Computed values

Q: What does HISS give for the neutral V_Ga defect (site 1 of 3) in Al2Ga3N2P3 (Cm, No. 8) (30-atom cell)?
A: The calculated widest gap near the Fermi level is 0.795 eV, the calculated gap between filled and empty levels is 0.795 eV, the net spin moment of the cell is 1 μB and the largest spin moment on one atom is 0.435 μB.

Task: estimate the hybrid DFT (HSE06) result for the Ni_Zn defect in chalcopyrite zinc germanium diarsenide (25% Ni) (remark: doubtful: the cells may be in different spin or electronic states, so their differences needn't come from the stated change).
Answer: calculated widest gap near the Fermi level 0.461 eV and calculated gap between filled and empty levels 0.000 eV
When undoped ZnGeAs2 (chalcopyrite, I-42d) is measured, the band gap is 1.16 eV.

Q: What does HSE06@PBE give for the Ta_Nb defect in lithium hexachloroniobate (R-3, No. 148) (1 in 4)?
A: The calculated widest gap near the Fermi level is 3.698 eV and the calculated gap between filled and empty levels is 3.698 eV.

Q: What does HSE06+D3(BJ) give for zirconium trisulphide (P2_1/m, No. 11)?
A: The calculated widest gap near the Fermi level is 1.879 eV and the calculated gap between filled and empty levels is 1.879 eV.
Measurements on it find an optical gap of 2.17 eV (monoclinic, single crystal, optical transmission).

Q: What does hybrid DFT (HSE06) give for In substituting for Al (site 4 of 5) in Ga3Al5P2As6 (R3m) (1 in 15)?
A: The calculated widest gap near the Fermi level is 1.841 eV and the calculated gap between filled and empty levels is 1.841 eV.

Task: estimate the DFT (r2SCAN) result for huntite-type Al3TmB4O12.
Answer: calculated widest gap near the Fermi level 4.852 eV and calculated gap between filled and empty levels 0.964 eV

Task: estimate the hybrid DFT (HSE06) result for In substituting for Cd (site 1 of 3) in Cd3Zn2S4Te (C2) (1 in 9).
Answer: calculated widest gap near the Fermi level 1.064 eV and calculated gap between filled and empty levels 0.000 eV

Task: estimate the M06-SX result for scheelite-type strontium chromate(VI).
Answer: calculated widest gap near the Fermi level 4.415 eV and calculated gap between filled and empty levels 4.415 eV
Experimentally, SrCrO4 (P21/c) has a band gap of 2.44 eV.

Q: What does r2SCAN+rVV10 give for the Nb_Ag defect in chalcopyrite AIS (I-42d, No. 122) (1 in 8) (remark: doubtful: the moment doesn't fit the electron count, so bands are partly filled on this k-mesh)?
A: The calculated widest gap near the Fermi level is 0.626 eV and the calculated gap between filled and empty levels is 0.000 eV.
In the lab, undoped AgInS2 (tetragonal chalcopyrite, I-42d) shows a band gap of 1.87 eV.

Task: estimate the mBJ result for the neutral H_i defect in CaIrO3-type sodium trifluorozincate (30-atom cell).
Answer: calculated widest gap near the Fermi level 5.825 eV and calculated gap between filled and empty levels 0.135 eV

Q: What does r2SCAN+D3(BJ)-ATM give for HgCu2O4 (I4_1/a, No. 88)?
A: The calculated widest gap near the Fermi level is 0.449 eV and the calculated gap between filled and empty levels is 0.449 eV.

Task: estimate the DFT (PBEsol) result for the Al_Zn defect in ZnGd2O4 (C2/m, No. 12) (1 in 4).
Answer: calculated widest gap near the Fermi level 1.414 eV and calculated gap between filled and empty levels 0.165 eV

Q: What does hybrid DFT (HSE06) give for triclinic CaGe2O5?
A: The calculated widest gap near the Fermi level is 4.644 eV and the calculated gap between filled and empty levels is 4.644 eV.

Q: What does OFR2 give for the neutral V_Cd defect (site 2 of 2) in Zn3Cd2Mg2O7 (R3m, No. 160) (42-atom cell) (remark: doubtful: the moment doesn't fit the electron count, so bands are partly filled on this k-mesh)?
A: The calculated widest gap near the Fermi level is 0.299 eV and the calculated gap between filled and empty levels is 0.000 eV.

Task: estimate the DFT (PBEsol) result for the N_O defect (site 3 of 3) in a sheet of NpSeO5 (10% N).
Answer: calculated widest gap near the Fermi level 0.655 eV and calculated gap between filled and empty levels 0.000 eV

Task: estimate the hybrid DFT (HSE06) result for the Hg_Ga defect in GaBP2 (Pmc2_1, No. 26) (1 in 8).
Answer: calculated widest gap near the Fermi level 0.405 eV and calculated gap between filled and empty levels 0.000 eV

Q: What does r2SCANh give for GaIn6P7 (R3, No. 146)?
A: The calculated widest gap near the Fermi level is 1.639 eV and the calculated gap between filled and empty levels is 1.639 eV.

Task: estimate the hybrid DFT (HSE06) result for the Sr_Y defect (site 1 of 2) in hexagonal GaYO3 (P6_3cm, No. 185) (1 in 6).
Answer: calculated widest gap near the Fermi level 3.418 eV, net spin moment of the cell 1 μB and largest spin moment on one atom 0.335 μB

Task: estimate the DFT (PBEsol) result for the Ag_Li defect in lithia (Fm-3m, No. 225) (1 in 32).
Answer: calculated widest gap near the Fermi level 3.722 eV and calculated gap between filled and empty levels 3.722 eV
In experiments on undoped Li2O (Fm-3m), the band gap is 8.0 eV.

Q: What does DD-r2SCANH give for the Ge_N defect in Zr2N2Se (P6_3/mmc, No. 194) (1 in 16) (remark: doubtful)?
A: The calculated widest gap near the Fermi level is 0.445 eV.

Task: estimate the hybrid DFT (HSE06) result for the Ga_Zn defect in Zn4P6N12O (I-43m, No. 217) (1 in 8).
Answer: calculated widest gap near the Fermi level 2.106 eV, calculated gap between filled and empty levels 1.675 eV, net spin moment of the cell 1 μB and largest spin moment on one atom 0.201 μB

Q: What does PBEsol+D3(BJ) give for CuGa7Te9 (P1, No. 1) (far pair)?
A: The calculated widest gap near the Fermi level is 0.624 eV and the calculated gap between filled and empty levels is 0.624 eV.

Task: estimate the HSE06+D3(BJ) result for the neutral V_N defect in C3N (Cmmm, No. 65) (32-atom cell).
Answer: calculated widest gap near the Fermi level 0.243 eV, calculated gap between filled and empty levels 0.243 eV and net spin moment of the cell 3 μB

Task: estimate the DFT (LDA) result for the neutral V_Si defect (site 2 of 2) in SnGeSi2O8 (P2, No. 3) (24-atom cell).
Answer: calculated widest gap near the Fermi level 2.617 eV and calculated gap between filled and empty levels 0.080 eV

Q: What does hybrid DFT (HSE06) give for the Hf_Ti defect (5-fold site) in Ti3SiO8 (Cm, No. 8) (1 in 9)?
A: The calculated widest gap near the Fermi level is 4.479 eV and the calculated gap between filled and empty levels is 4.479 eV.

Q: What does HISS give for Y substituting for Ba in Ba2LaRuO6 (P-1) (1 in 6) (remark: not the ground state; doubtful)?
A: The calculated widest gap near the Fermi level is 1.556 eV.

Q: What does hybrid DFT (HSE06) give for Al2Ga3InP6 (C222, No. 21)?
A: The calculated widest gap near the Fermi level is 2.270 eV and the calculated gap between filled and empty levels is 2.270 eV.

Q: What does hybrid DFT (HSE06) give for Ga substituting for Mg in chalcopyrite MgSiAs2 (I-42d) (1 in 16)?
A: The calculated widest gap near the Fermi level is 1.694 eV and the calculated gap between filled and empty levels is 0.000 eV.
In experiments on undoped MgSiAs2 (I-42d), the band gap is 1.83 eV.

Q: What does DD-PBE0 give for Zn3Hg2CdS6 (P3m1, No. 156)?
A: The calculated widest gap near the Fermi level is 1.387 eV and the calculated gap between filled and empty levels is 1.387 eV.

Q: What does HISS give for S substituting for O (site 3 of 4) in TiVO4 (P-1) (1 in 24) (remark: doubtful)?
A: The calculated widest gap near the Fermi level is 3.431 eV.

Task: estimate the DFT (PBEsol) result for the Se_As defect in ThLi2As2 (P-3m1, No. 164) (1 in 18).
Answer: calculated widest gap near the Fermi level 1.007 eV and calculated gap between filled and empty levels 0.000 eV

Q: What does DFT (PBEsol) give for sodium lanthanum titanate (R3, No. 146)?
A: The calculated widest gap near the Fermi level is 2.332 eV and the calculated gap between filled and empty levels is 2.332 eV.